Calculations on tetragonal Ag₂In in P4₂/mnm with DFT-r2SCAN yield an atomic volume of 19.0 A^3/atom.
Calculations on tetragonal ordered Mg₀.₄Cd₀.₂Zn₀.₄S in I4̄m2 with DFT-r2SCAN yield an atomic volume of 21.9 A^3/atom.
With HSE06+D3, we obtain for triclinic Ca₄HfN₄ in P1̄ an atomic volume of 16.1 A^3/atom.
Calculations on HoCd2 in P6/mmm with DFT-r2SCAN yield an atomic volume of 23.8 A^3/atom.
With DFT-r2SCAN, we obtain for hexagonal Ni₄SnAs₃ in P6̄m2 an atomic volume of 14.8 A^3/atom.
With DFT-r2SCAN, we obtain for ScAsO4 in I41/a an atomic volume of 10.3 A^3/atom.
With r²SCAN+rVV10, we obtain for monoclinic SbAsTe₃ in C2/m an atomic volume of 31.4 A^3/atom.
With r²SCAN+rVV10, we obtain for BeP2 in C2/c an atomic volume of 15.7 A^3/atom.
With DFT-r2SCAN, we obtain for orthorhombic V₁₂CuGe₃ in Pmmm an atomic volume of 13.3 A^3/atom.
Experiment gives SrIn2S4 (Fddd) a volume of 25.66 Å³/atom (diffraction). Calculations on orthorhombic SrIn₂S₄ in Fddd with r²SCANh yield an atomic volume of 26.2 A^3/atom.
With r²SCANh, we obtain for BaMg3GeN4 in Cm an atomic volume of 13.6 A^3/atom.
Calculations on Dion–Jacobson RbLaTa₂O₇ with DFT-HSE06 yield an atomic volume of 15.4 A^3/atom.
In experiments on NaNO3 (R-3c), the volume is 12.28 Å³/atom (diffraction). With DFT-r2SCAN, we obtain for nitratine (NaNO3) in R-3c an atomic volume of 12.2 A^3/atom.
Calculations on Pr3Pt8Ga3 in Immm with DFT-r2SCAN yield an atomic volume of 19.4 A^3/atom.
With r²SCAN+rVV10, we obtain for cubic In₄Bi₃As in Pm3̄m an atomic volume of 28.4 A^3/atom.
As measured, C (P63/mmc) has a volume of 8.82 Å³/atom (diffraction). Calculations on graphite (C) in P6₃/mmc with r²SCAN+rVV10 yield an atomic volume of 8.7 A^3/atom.
Calculations on cubic ordered GaSb₀.₁₂₅As₀.₈₇₅ in F4̄3m with r²SCAN+rVV10 yield an atomic volume of 23.2 A^3/atom.
Calculations on orthorhombic Ho₃GaS₆ in Cmc2₁ with r²SCAN+rVV10 yield an atomic volume of 22.2 A^3/atom.
When Ca4Al6O13 (I-43m) is measured, the volume is 15.12 Å³/atom (diffraction). With DFT-r2SCAN, we obtain for sodalite-type Ca₄Al₆O₁₃ an atomic volume of 14.8 A^3/atom.
With DFT-r2SCAN, we obtain for orthorhombic Ti₃CO₂ in Fddd an atomic volume of 9.9 A^3/atom.
Calculations on orthorhombic Mn₃Co₄Ge₆ in Cmm2 with DFT-r2SCAN yield an atomic volume of 13.3 A^3/atom.
Calculations on cubic Zr₃InC₄ in Pm3̄m with DFT-r2SCAN yield an atomic volume of 13.3 A^3/atom.
Calculations on orthorhombic ScPtGe in Pnma with DFT-r2SCAN yield an atomic volume of 17.4 A^3/atom.
With r²SCAN+rVV10, we obtain for trigonal LiSb₄Te₇ in P3m1 an atomic volume of 30.7 A^3/atom.